1. K5AgS3 (P-62m), on the lattice of K5AgSe3: PET-MAD-S 1.6 (machine-learned potential) frequency of the lowest Γ-point optical mode (negative values denote imaginary frequencies) 54.86 cm-1
2. GaInO3 (R-3): SevenNet-0 (machine-learned potential) mean atomic volume 11.6 Å³/atom; vs expt.: GaInO3 (P63/mmc): volume = 11.42 Å³/atom (diffraction)
3. BaCaTi2O6 (Amm2): DFT-PBEsol mean atomic volume 12.1 Å³/atom
4. AlVSe4, free-standing 2D crystal: DFT-PBE electron work function 5.52 eV
5. B4 MgSe: MACE-MPA-0 (machine-learned potential) mean atomic volume 27.1 Å³/atom
6. InPS4 (I-4), under biaxial strain of +1.5% in the (100) plane, other dimensions fixed: DFT-PBEsol (remark: without LO-TO splitting) maximum zone-center phonon frequency (no LO-TO splitting) 539 cm-1
7. ordered Sn0.5Ge0.5 (P63/mmc): PET-OMat-S (machine-learned potential) mean atomic volume 25.4 Å³/atom
8. Zr5CN4 (R-3m): RPBE enthalpy of formation -1.63 eV/atom